formula; symmetry; system; experiment; method; remark; result
Pt8NiAu; P4/m; -; -; SCAN; doubtful: it includes the strain energy of another functional's geometry; energy of formation 0.0 eV/atom
BaMnGe; P4/nmm; -3% biaxial strain in the (100) plane, other dimensions held; -; GGA-PBEsol; doubtful: this method may have relaxed the cell to another structure than the given one; lowest optical phonon at the zone centre (negative if imaginary) 62.10 cm⁻¹
CHfTi₂; P6₃/mmc, no. 194; -; -; PET-OMAD-S (machine-learned potential); without LO-TO splitting; top optical phonon 636 cm-1
Zr5TaSi4; P4/m; -; -; r2SCAN+SOC; -; energy of formation -0.9 eV/atom
GeS₂Se₂Si; C2, no. 5; -; -; vdW-DF-cx; -; calculated band gap 1.8 eV
AuLiS; Cmcm, no. 63; -; -; r²SCAN; doubtful: it relaxed to a cell whose proportions differ from the given one's by over 8%; bulk modulus 25 GPa
stannite copper manganese tin selenide; -; biaxially strained by +2% in the (001) plane, cell otherwise fixed; -; r2SCAN+rVV10; -; "density of states within about 0.2 eV of the Fermi level 0.048 states/eV per atom; spin polarisation near the Fermi level 64.76 %; largest spin moment on one atom 4.451 μB"
Cr₁₀ReW; C2/m, no. 12; -; -; PET-OMat-S (machine-learned potential); -; volume 12 Å³/atom
As₄GeMg₂Si; I-4, no. 82; -; -; HSE; -; bulk modulus 63 GPa
CaF₆Ge; Fm-3m, no. 225; -; -; GGA-PBEsol; -; static permittivity 5
CaF₆Mn; R-3, no. 148; uniaxial [0001] strain of -4.5%, laterally clamped; -; GGA-PBEsol; without LO-TO splitting; top optical phonon 629 cm-1
F₅K₂Mo; P4/mmm, no. 123; -; -; GGA-PBEsol; "not the ground state; doubtful: two programs disagree under PBEsol"; net moment 0.4 μB/atom
BaAg2Si2; I4/mmm; +2% biaxial strain in the (110) plane, other dimensions held; -; PET-OMat-S (machine-learned potential); without LO-TO splitting; top optical phonon 321 cm-1
PSbSnSr₂; P2₁/m, no. 11; -; -; PET-MAD-S 1.6 (machine-learned potential); -; energy of formation -0.9 eV/atom
sodium ozonide (NaO₃); P2₁, no. 4; uniaxial [001] strain of -1%; -; r²SCAN; -; lowest optical phonon at the zone centre (negative if imaginary) 76.57 cm⁻¹
FeRh3Al2; P4/mmm; -3% uniaxial strain along [100]; -; HSE; -; net moment 0.8 μB/atom
Bi₂BrO₄Y; P4/mmm, no. 123; -; -; r²SCAN; -; energy of formation -2.2 eV/atom
Sr2CuO4; I4/mmm; -; -; HISS; -; lowest optical phonon at the zone centre (negative if imaginary) 128.3 cm⁻¹
Ga₂S₂Se₂Sr; Cccm, no. 66; -; -; HSE12; -; "transverse speed of sound in a polycrystal 2.271 km/s; elastic Debye temperature 254.5 K"
Au₂NiSn; P4/mmm, no. 123; -; -; MACE-MPA-0 (machine-learned potential); -; energy of formation 0.0 eV/atom
AuCl₃K₄; Pm-3m, no. 221; -; -; EV93; -; "mean electronic relative permittivity 2.493; long-wavelength refractive index (mean over directions) 1.579; birefringence (extraordinary less ordinary index) 0.000"
rock-salt indium monoselenide; -; biaxially strained by +1.5% in the (001) plane; unstrained InSe (gamma (layered), R3m): highest zone-centre phonon 227 cm⁻¹ (Raman); r²SCAN; "doubtful: the k-mesh, or the interpolation on it, may be too coarse; without LO-TO splitting"; top optical phonon 118 cm-1
Ta5Cr; C2/m; -1% uniaxial strain along [001]; -; r²SCAN; -; "longest distance from Ta to its first shell of neighbours 3.393 Å; mean transverse strain 0.343 %"
AlGa₃O₈Ti; Cm, no. 8; at p = 15 GPa; -; GGA-PBEsol; without LO-TO splitting; top optical phonon 859 cm-1